zircon-type YPO₄
functional: DFT-PBEsol
calculated E_gap: 6.0 eV
experiment: optical gap 8.55 eV (powder, 7 K, exciton peak in VUV luminescence excitation spectrum)